DFT (PBE) run on NiAs-type MoN in #194 finished: N(E) within ~0.2 eV of E_F = 0.783 states/eV per atom, shear modulus (VRH average) = 119.4 GPa, Hill-averaged Young's modulus = 320.5 GPa, elastic stiffness coefficient c11 = 537.2 GPa, elastic stiffness coefficient c12 = 240.3 GPa, elastic stiffness coefficient c13 = 228.3 GPa [experimental value: MoN (P63mc): shear modulus = 190 GPa (ultrasonic sound velocities)]